DFT results

ZnSnCl6 (#143) | HSE06 | E_f: -0.97 eV atom⁻¹
Sc2H2FBr3 (P3m1) | HSE06+D3 | calculated band gap: 4.01 eV
Heusler FeCo2Ge (Fm-3m), -3% biaxial strain in the (110) plane, other dimensions held | PBEsol | mean Fermi speed: 2.126 10⁵ m/s | electron spin polarization in an energy window around E_F: -68.81 % | largest atomic spin magnetic moment: 2.675 μ_B | strain energy: 34.47 meV atom⁻¹ | direction-averaged in-plane stress σ_ip (positive for tension): -17.09 GPa
SbNO (#9) | WC | conduction-band effective mass: 0.52 m0
CdGeCl4 (C2/m) | rev-vdW-DF2 | mean Cl-site bond distance (CN = 3): 2.677 Å
In5AlN4P2 (R3) | r2SCAN | electronic DOS in a window of about ±0.4 eV centered on the Fermi energy: 0.088 states/eV per atom
beta-Fe2PO5 (#141) | r2SCAN (remark: not the ground state) | calculated band gap: 0.00 eV
Cr8Co (I4/mmm) | r2SCAN | calculated band gap: 0.00 eV
CrS (#194) | LDA (remark: not the ground state; doubtful: it relaxed to a cell whose proportions differ from the given one's by over 8%) | average volume per atom: 11.9 Å³/atom [observed: volume = 14.81 Å³/atom (diffraction)]
PdZrF6 (#87), keeping the CuZrF6 lattice | r2SCAN | electronic DOS in a window of about ±0.2 eV centered on the Fermi energy: 0.787 states/eV per atom
ordered Ga0.4In0.6N (#12) | PBE0 | calculated band gap: 2.26 eV
YCoIr4 (#65), 10 GPa | PBEsol | a-axis length: 5.216 Å | lattice parameter b: 8.514 Å | cell parameter along the c axis: 4.178 Å | ρ: 16.41 g/cm3 | mean NN distance: 2.541 Å